Simulation summary

Calculations on orthorhombic CuCo₂O₂S₂ [Imma] with SevenNet-0 (machine-learned potential) (remark: doubtful: it relaxed to a cell whose proportions differ from the given one's by over 8%) yield a volume of 11.2 Å³ per atom.

Calculations on monoclinic Li₂AsPS₆ [Cm] ((100)-plane biaxial strain: +3%) with r2SCAN yield a volume of 22.6 Å³ per atom.

Calculations on cubic Li₂CdPb [Fm-3m] with r2SCAN yield a volume of 19.6 Å³ per atom. When it is measured, the volume is 18.71 Å³/atom (diffraction).

With PBE, we obtain for tetragonal HfNbO₄ [P-4m2] ((001)-plane biaxial strain: -1%) a volume of 10.8 Å³ per atom.

With LDA, we obtain for hexagonal Cu₃S₂Se [P-6m2] (+2.4% uniaxial strain parallel to [0001]) a volume of 17.3 Å³ per atom.

With PET-OMAD-S (machine-learned potential), we obtain for orthorhombic ScTaInAs [Pmmn] a volume of 20.3 Å³ per atom.

Calculations on rhombohedral In₂TeS [R-3m] (at a pressure of 1 GPa) with PBE yield a volume of 26.4 Å³ per atom.

With PBE, we obtain for orthorhombic Y₃TaO₇ [Cmmm] a volume of 13.7 Å³ per atom. In experiments on Y3TaO7 (C2221), the volume is 13.17 Å³/atom (diffraction).

With PBE, we obtain for orthorhombic Si₂GeO₆ [C222] (+1.6% uniaxial strain parallel to [100]) a volume of 15.0 Å³ per atom.

With rev-vdW-DF2, we obtain for tetradymite-type Sb2SeTe2 [R-3m] a volume of 30.8 Å³ per atom. In experiments on it, the volume is 30.32 Å³/atom (302 K, diffraction).

With PBEsol, we obtain for rhombohedral manganous oxide (MnO) [R-3m] (+2% uniaxial strain parallel to [11-20]) a volume of 10.5 Å³ per atom. Experiment gives unstrained MnO (Fm-3m) a volume of 10.97 Å³/atom (diffraction).

With SevenNet-0 (machine-learned potential), we obtain for cubic Ag₂PtGa [F-43m] a volume of 16.5 Å³ per atom.

With PET-OMAD-S (machine-learned potential), we obtain for rhombohedral AgCuGa [R3m] a volume of 14.6 Å³ per atom.

Calculations on trigonal Zn₃SSeTe [P3m1] with PBE yield a volume of 24.3 Å³ per atom.

With WC, we obtain for cubic rhenium(VI) oxide ((110)-plane biaxial strain: +0.5%) a volume of 13.4 Å³ per atom. Experiment gives unstrained ReO3 (Pm-3m) a volume of 13.02 Å³/atom (diffraction).

Calculations on Ba2TiVS6 [P-3m1] with PBEsol yield a volume of 21.4 Å³ per atom.

Calculations on alpha-Sn [Fd-3m] with r2SCAN yield a volume of 35.2 Å³ per atom. Experiment gives it a volume of 34.19 Å³/atom (diffraction).

Calculations on rhombohedral MnTi₂SnO₆ [R3] with PET-OMat-S (machine-learned potential) yield a volume of 11.9 Å³ per atom.

With r2SCAN, we obtain for TaGe [F-43m] a volume of 24.7 Å³ per atom.

Calculations on rhombohedral TaNbW₅Mo [R3m] with PET-OMat-S (machine-learned potential) yield a volume of 16.6 Å³ per atom.

With WC, we obtain for Ni3Sn2Bi2 [C2/m] (+1.5% biaxial strain in the (001) plane) a volume of 19.5 Å³ per atom.

With LDA, we obtain for trigonal ScCu₂InO₄ [P-3m1] ((0001)-plane biaxial strain: +1%) a volume of 12.9 Å³ per atom.

With PET-OMat-S (machine-learned potential), we obtain for orthorhombic W₄Ag₃ [Fmm2] a volume of 16.7 Å³ per atom.

With GFN1-xTB (tight binding), we obtain for rhombohedral Ge₇Si [R3] a volume of 22.2 Å³ per atom.